Task: estimate the HSE06 result for LiMgSbO4 (space group I-4, tetragonal).
Answer: computed bandgap 4.4 eV

As measured, AgO (P21/c) has a band gap of 1.0 eV (lower end of a quoted experimental range).
Task: estimate the DD-r²SCANH with spin-orbit coupling result for AgO (space group I41/a).
Answer: computed bandgap 0.5 eV

Q: What does r2SCAN give for Ti2SiN (space group P63/mmc)?
A: The computed bandgap is 0.0 eV.

Q: What does HSE06 give for La7YBi7IO32 (space group P1, triclinic)?
A: The computed bandgap is 1.4 eV.

Q: What does HSE06 give for Na2Pd5SiI2Br2 (space group I4/mmm, tetragonal)?
A: The computed bandgap is 0.0 eV.

Task: estimate the r²SCANh result for AgCu3TiTe4 (space group P-43m, cubic).
Answer: computed bandgap 1.7 eV

Task: estimate the HSE06 result for Mg5Ta4O15 (space group P1, triclinic).
Answer: computed bandgap 5.0 eV

Task: estimate the r²SCAN+U result for Sr2FeCrO5 (space group Pmc21).
Answer: computed bandgap 1.6 eV